Calculated properties

When an isolated sheet of S5Sb4Sc4SeTe6 is calculated with GGA-PBEsol (remark: doubtful), the E_vac − E_VBM is 5.5 eV. We ran GGA-PBE on the scheelite-type GeHfO4 (001) surface (7.9 Å film) and found that its E_vac − E_VBM is 7.5 eV. When an isolated sheet of As2Se3 (space group C2/m) (1 layer) is calculated with DFT-LDA, the E_vac − E_VBM is 5.1 eV. When the SeTe8 (100) surface (space group C2) (7.4 Å film) is calculated with HSE06@PBE, the E_vac − E_VBM is 5.1 eV. We ran revPBE on the (110) surface of copper aluminum telluride (CuAlTe2) (space group I-42d) (8.6 Å film) and found that its E_vac − E_VBM is 4.7 eV. When the C2HfSi (11-20) surface (space group R3m) (9.8 Å film) is calculated with GGA-PBE, the E_vac − E_VBM is 3.7 eV. We ran GGA-PBE on an isolated sheet of tungsten telluride (WTe2) and found that its E_vac − E_VBM is 4.7 eV. When the (110) surface of AlSb (space group F-43m) (8.7 Å film) is calculated with optB86b-vdW, the E_vac − E_VBM is 5.0 eV. When it is measured, the ionisation energy is 5.22 eV ((110) face).